formula	space group	case	method	remark	result	experiment
monoclinic Mo3Ge4Si2	C2/m	point defect V_Ge^{×} (next to 3 Ge, 5 Mo and 2 Si), 27-atom cell, chemical potentials of the pure elements	DFT-PBEsol	-	E_form 2.35 eV	-
Mg2TiRh4In	P4/mmm	Sn substituting for In, 1 in 4	DFT-r2SCAN	-	substitution energy -0.36 eV	-
orthorhombic ZrPd2Si2	Cmc21	(010) face, slab thickness = 16.8 Å	rev-vdW-DF2	-	DOS near EF (about ±0.2 eV) 0.487 states/eV per atom	-
WC-type RuB	-	point defect Li_Ru, sublattice concentration 1/18	DFT-HSE06	-	substitution energy 2.63 eV	-
CsBi2Br7	P-1	Sn substituting for Bi (site 2 of 2), 1 in 8	DFT (LDA)	doubtful: it includes the strain energy of another functional's geometry	substitution energy 0.47 eV	-
trigonal TaSn3S8	P-3m1	point defect V_Sn^{×} (site 2 of 2), 36 atoms/cell	r2SCAN+D3(BJ)	-	mean outward displacement of first-shell atoms from the defect site -0.013 Å; greatest distance moved by any host atom 0.046 Å	-
tetragonal Zr4N3	I4/mmm	point defect C_i^{×}, 35 atoms/cell	DFT (LDA)	-	DOS near EF (about ±0.4 eV) 0.414 states/eV per atom	-
chalcopyrite CuInTe2	-	-	HISS	-	calculated width of the largest electronic gap close to EF 1.332 eV; calculated electronic gap between occupied and empty levels 1.332 eV	band gap 1.06 eV